Within MACE-MPA-0 (machine-learned potential), Zn3CTe (Pmmm, no. 47) is found to have a shear modulus (Hill average) of 21.63 GPa and a Young's modulus (Hill average) of 57.69 GPa.
Within r2SCAN+SOC, SnSi4 (C2/m) is found to have a shear modulus (Hill average) of 55.71 GPa, a Young's modulus (Hill average) of 136.1 GPa, a Poisson's ratio (Hill average) of 0.222, a Vickers hardness (empirical estimate) of 8.412 GPa and a longitudinal speed of sound in a polycrystal of 6.784 km/s.
Within MACE-MPA-0 (machine-learned potential), CrC (P-6m2) (on the lattice of WC) is found to have a shear modulus (Hill average) of 61.33 GPa, a Young's modulus (Hill average) of 154.8 GPa, an elastic constant C11 of 224.7 GPa, an elastic constant C12 of 42.27 GPa, an elastic constant C13 of 34.52 GPa and an elastic constant C33 of 309.7 GPa.
Within MACE-MPA-0 (machine-learned potential), Au3Ag5Sn8 (Pm, no. 6) is found to have a shear modulus (Hill average) of 9.72 GPa, a Young's modulus (Hill average) of 27.56 GPa, a Poisson's ratio (Hill average) of 0.418, a longitudinal speed of sound in a polycrystal of 2.771 km/s, a transverse speed of sound in a polycrystal of 1.040 km/s and an elastic Debye temperature of 121.8 K.
B2NP (P3m1, no. 156) was studied in DFT (LDA), where its shear modulus (Hill average) equals 204.4 GPa, its Young's modulus (Hill average) equals 472.6 GPa, its elastic constant C11 equals 490.9 GPa, its elastic constant C12 equals 88.53 GPa and its elastic constant C13 equals 58.22 GPa.
Within MACE-MPA-0 (machine-learned potential), AlIn3O6 (R3, no. 146) is found to have a shear modulus (Hill average) of 75.53 GPa, a Young's modulus (Hill average) of 196.6 GPa, an elastic constant C11 of 295.6 GPa, an elastic constant C12 of 138.7 GPa, an elastic constant C13 of 100.5 GPa and an elastic constant C33 of 234.3 GPa.
InGaSe3 (R32, no. 155) (on the lattice of InGaS3) was studied in DFT-PBEsol, where its shear modulus (Hill average) equals 20.00 GPa, its Young's modulus (Hill average) equals 57.18 GPa, its elastic constant C11 equals 179.9 GPa, its elastic constant C12 equals 136.2 GPa, its elastic constant C13 equals 109.4 GPa and its elastic constant C33 equals 160.7 GPa.
SnPbSSe (R3m, no. 160) was studied in DFT (LDA), where its shear modulus (Hill average) equals 36.08 GPa, its Young's modulus (Hill average) equals 90.53 GPa, its elastic constant C11 equals 106.9 GPa, its elastic constant C12 equals 30.96 GPa, its elastic constant C13 equals 46.68 GPa and its elastic constant C33 equals 90.70 GPa.
Within DFT-PBE, In3PAsSb (P3m1, no. 156) (remark: doubtful) is found to have a shear modulus (Hill average) of 15.52 GPa, a Young's modulus (Hill average) of 41.85 GPa, an elastic constant C11 of 66.76 GPa, an elastic constant C12 of 44.98 GPa, an elastic constant C13 of 25.09 GPa and an elastic constant C33 of 91.12 GPa.
Within DFT-PBE, marcasite-type RuAs2 (Pnnm) is found to have a shear modulus (Hill average) of 104.9 GPa and a Young's modulus (Hill average) of 254.6 GPa.
Within SevenNet-0+D3(BJ) (machine-learned potential), InSbSTe2 (R3m, no. 160) is found to have a shear modulus (Hill average) of 7.49 GPa, a Young's modulus (Hill average) of 21.22 GPa, an elastic constant C11 of 59.64 GPa, an elastic constant C12 of 39.81 GPa, an elastic constant C13 of 32.31 GPa and an elastic constant C33 of 55.09 GPa.
Within PET-OMat-S (machine-learned potential), Pt2Ni2GeSi3 (Pm, no. 6) is found to have a shear modulus (Hill average) of 65.07 GPa, a Young's modulus (Hill average) of 172.0 GPa, a Poisson's ratio (Hill average) of 0.321, a longitudinal speed of sound in a polycrystal of 5.035 km/s, a transverse speed of sound in a polycrystal of 2.583 km/s and an elastic Debye temperature of 356.2 K.
half-Heusler niobium iron antimonide was studied in WC, where its shear modulus (Hill average) equals 86.03 GPa, its Young's modulus (Hill average) equals 223.1 GPa, its elastic constant C11 equals 338.5 GPa, its elastic constant C12 equals 104.8 GPa and its elastic constant C44 equals 69.97 GPa.
Within PET-MAD-S 1.6 (machine-learned potential), Ge3Si3P8 (C2) is found to have a shear modulus (Hill average) of 36.64 GPa, a Young's modulus (Hill average) of 92.55 GPa, a Poisson's ratio (Hill average) of 0.263, a longitudinal speed of sound in a polycrystal of 5.835 km/s, a transverse speed of sound in a polycrystal of 3.309 km/s and an elastic Debye temperature of 407.0 K.
cobalt metal (Fm-3m, no. 225) was studied in SevenNet-0 (machine-learned potential), where its shear modulus (Hill average) equals 56.43 GPa, its Young's modulus (Hill average) equals 146.8 GPa, its elastic constant C11 equals 168.5 GPa, its elastic constant C12 equals 99.45 GPa, its elastic constant C44 equals 78.40 GPa and its Poisson's ratio (Hill average) equals 0.300. As measured, it has a Young's modulus of 199.7 GPa (β (fcc), 298 K), a C11 of 225 GPa (298 K), a C12 of 160 GPa (298 K), a C44 of 92 GPa (298 K) and a Poisson's ratio of 0.337 (β (fcc), 298 K). As measured, Co (P63/mmc) has a shear modulus of 76.532 GPa.
Sc3YGaN5 (R3m, no. 160) was studied in PET-MAD-S 1.6 (machine-learned potential), where its shear modulus (Hill average) equals 115.9 GPa, its Young's modulus (Hill average) equals 288.8 GPa, its elastic constant C11 equals 367.1 GPa, its elastic constant C12 equals 120.7 GPa, its elastic constant C13 equals 83.23 GPa and its elastic constant C33 equals 399.5 GPa.